[PBE] zinc silicon nitride [R3m] (remark: without LO-TO splitting): ω_max(Γ) = 985 cm-1
[PBE] PdPt3Si4 [Pm]: N(E) within ~0.2 eV of EF = 0.244 states/eV per atom
[PET-MAD-S 1.6 (machine-learned potential)] Nb4AsP3 [Cc], Cc configuration, 38% heteroatomic pairs: mean atomic volume = 16.4 Å^3/atom
[r²SCAN] Ru3MoHf2Si3 [Amm2]: formation energy per atom = -0.79 eV per atom
[PBEsol] MoWO6 [Cmmm]: calculated Eg (direct) = 0.242 eV
[SevenNet-l3i5 (machine-learned potential)] rock-salt titanium nitride: mean atomic volume = 9.6 Å^3/atom; vs experiment: volume 9.51 Å³/atom (diffraction)
[PBE] AlCo2O4 spinel: magnetization M = 1.00 Bohr magnetons per atom
[r²SCAN] rock-salt cesium hydride: formation energy per atom = -0.26 eV per atom; vs experiment: formation enthalpy -49.9 kJ/mol, or -0.259 eV/atom (NaCl type, 298 K)
[SCAN] Al7CoTi4 [Imm2], (001) in-plane biaxial strain of -1.5%: calculated band-gap energy = 0.00 eV
[PBE] Sn3Co7Au2 [P3m1]: calculated band-gap energy = 0.00 eV
[PET-OMat-S (machine-learned potential)] Ti2Zr3HfN6 [Cm], (001) in-plane biaxial strain of -1%: mean atomic volume = 11.1 Å^3/atom
[PBE+D3(BJ)] WMoSe4 [Pmma], +1% biaxial strain in the (001) plane, other dimensions held: softest optical mode frequency at q = 0 (negative if unstable) = 25.03 cm-1
[PBE] Mn3FeSi4 [R3]: N(E) within ~0.2 eV of EF = 0.648 states/eV per atom, spin polarisation near the Fermi level = -57.31 %, largest local spin magnetic moment μ_spin = 0.959 Bohr magnetons
[revPBE+D3(BJ)] ZnMg7O8 [P2/m], (010) in-plane biaxial strain of +1.5%: calculated band-gap energy = 3.47 eV
[PBE] GaNbSr2O6 [Fm-3m]: calculated band-gap energy = 3.33 eV; vs experiment: GaNbSr2O6 (I4/m): band gap 3.8 eV (powder, diffuse reflectance)
[rigid-ion Morse (force field)] TiNi4GeO8 [F-43m], (111) in-plane biaxial strain of +0.75%: mean atomic volume = 10.5 Å^3/atom
[LDA] Sn4S3Se5 [Cm]: calculated Eg (direct) = 0.530 eV
[PBE] Hf2BaSrO6 [P4/mmm], (110) in-plane biaxial strain of +0.8%: lattice parameter along the a axis = 4.176 Å, c-axis lattice parameter = 8.406 Å, density ρ = 7.682 g/cm^3, avg. NN distance rNN = 2.255 Å, minimum first-shell coordination distance d_min of Ba = 2.933 Å, maximum distance from Ba to its first-shell neighbors = 3.003 Å
[MACE-MPA-0 (machine-learned potential)] GdTlSeTe [R3m] (remark: without LO-TO splitting): ω_max(Γ) = 135 cm-1
[PBEsol] HfZrSn2Se8, sheet, +2.4% uniaxial strain in its plane, at right angles to a shortest lattice vector: softest optical mode frequency at q = 0 (negative if unstable) = 20.29 cm-1
[optB88-vdW] Si4C3Ge [Cm]: mean atomic volume = 13.0 Å^3/atom
[LDA] NbFeSe4 [Cm], (100) in-plane biaxial strain of +1%: density of states at the Fermi energy = 0.361 states/eV per atom
[r²SCAN] potassium tungstate [C2/m]: softest optical mode frequency at q = 0 (negative if unstable) = 36.56 cm-1
[MACE-MPA-0+D3(BJ) (machine-learned potential)] In2TeSe [Cm], under uniaxial strain of -2.4% in the [100] direction: total energy per atom referenced to zero strain = 2.682 meV/atom, axial stress under uniaxial loading (tensile positive) = -1.079 GPa